Computed values

PbSnSSe [Pmm2], biaxially strained by -2.25% in the (001) plane, cell otherwise fixed; PET-OMat-S (machine-learned potential); lowest optical phonon at the zone centre (negative if imaginary): 42.10 cm⁻¹
TaNbP2 [Imm2], Imm2 configuration, 33% heteroatomic pairs; optB88-vdW (remark: doubtful: it includes the strain energy of another functional's geometry); energy of formation: -0.95 eV per atom
4H-carborundum, uniaxial strain ∥ [11-20]: +2%; PBEsol; mean transverse strain: -0.315 %
Y2MnNiO6 [P-6m2]; HSE06; calculated band gap: 0.00 eV [expt.: Y2MnNiO6 (monoclinic B-site ordered double perovskite, P21/c): band gap = 1.68 eV (ceramic, UV-visible absorption)]